Calculated properties

CaGa2TiO6 (R3) by GGA-PBEsol → volume per atom 10.7 Å^3/atom
Cs2Al2As2S (C2/m) by DFT-LDA → volume per atom 27.7 Å^3/atom
InPS3 (Immm) by DFT-LDA → volume per atom 21.3 Å^3/atom
zinc-blende copper(II) oxide, -2.4% uniaxial strain along [110] by GGA-PBEsol → volume per atom 11.0 Å^3/atom [experiment: unstrained CuO (C2/c): volume 10.11 Å³/atom (diffraction)]